DFT results

crystal & symmetry & case & functional & remark & result & lab value \\
\hline
layered lithium cobalt oxide & #166 & substitutional Pb impurity at the Li site, under +2% of biaxial strain in the (0001) plane, 12.5% Pb & GGA-PBE & - & net spin magnetization integrated over the cell 1 Bohr magnetons; largest on-site spin moment 0.149 Bohr magnetons & - \\
BeZnSnGeP₄ & #82 & (100)-oriented surface, 8.1 Å film & revPBE & - & calculated smallest direct gap 0.873 eV & - \\
(010)-oriented Ca$_2$SnO$_4$ surface & Pbam & 9.7 Å slab & LDA & - & VBM depth below vacuum 5.4 eV & - \\
Sb$_2$Se$_3$ & Pnma & isolated sheet, 1-layer & r2SCAN+D3(BJ) & doubtful: it includes the strain energy of another functional's geometry & ΔH$_f$ -0.2 eV atom⁻¹ & - \\
WC-type CrC & P-6m2 & (11-20) surface, 5.3 Å film & GGA-PBEsol & doubtful & surface energy σ 3.9 J/m^2 & - \\
CdI$_2$ & R-3m & isolated sheet, 3L & PBE+D3(BJ) & - & VBM depth below vacuum 6.2 eV & - \\
MnRh & - & slab cut parallel to the (110) plane, thickness ≈ 8 Å & GGA-PBE & - & D(E) averaged from about 0.2 eV below to about 0.2 eV above E$_F$ 1.022 states/eV per atom; spin polarization ratio near the Fermi energy 36.20 %; largest on-site spin moment 3.614 Bohr magnetons & - \\
stishovite (SiO$_2$) & - & substitutional Ag impurity at the Si site, substituted fraction x = 1/8 & GGA-PBE & - & a 4.308 Å; c lattice constant 2.760 Å; mean dopant-site bond length (CN = 6) 2.009 Å; per-atom volume change ΔV/V$_0$ 6.107 % & - \\
Ni$_2$GeSi & P2$_1$ & - & GGA-PBEsol & - & ΔH$_f$ -0.3 eV atom⁻¹ & - \\
(001)-oriented NbW$_2$Si$_6$ surface & Fmmm & 6.8 Å slab & GGA-PBE & - & work function Φ 4.6 eV & - \\
(100)-oriented Ga$_3$AsSb$_2$ surface & I-4m2 & 8.4 Å slab & GGA-PBEsol & - & conduction band minimum below the vacuum level 4.1 eV & - \\
In2Al2Ga4As5N3 & Pm & - & r²SCAN & - & D(E) averaged from about 0.4 eV below to about 0.4 eV above E$_F$ 0.059 states/eV per atom; energy of mixing ΔE$_{mix}$ (reference states: In$_2$Ga$_6$As$_5$N$_3$ and In$_2$Al$_6$As$_5$N$_3$, both in space group Pm) 19.85 meV per atom & - \\
Mn$_2$RuPtP$_2$ & Pmn2$_1$ & - & WC & - & D(E) averaged from about 0.4 eV below to about 0.4 eV above E$_F$ 0.447 states/eV per atom; spin polarization ratio near the Fermi energy -21.49 %; largest on-site spin moment 3.050 Bohr magnetons & - \\
beta-Ga$_2$O$_3$ & C2/m & - & GGA-PBEsol & - & calculated band gap 2.2 eV & band gap = 4.9 eV (direct) \\
alpha-AgAlO$_2$ & - & substitutional In impurity at the Al site, substituted fraction x = 1/7 & r²SCAN & doubtful & energy of substitution 4.6 eV & - \\
rh-In$_2$O$_3$ & - & - & r2SCAN+D4 & - & average volume per atom 13 Å^3/atom & volume = 12.61 Å³/atom (diffraction) \\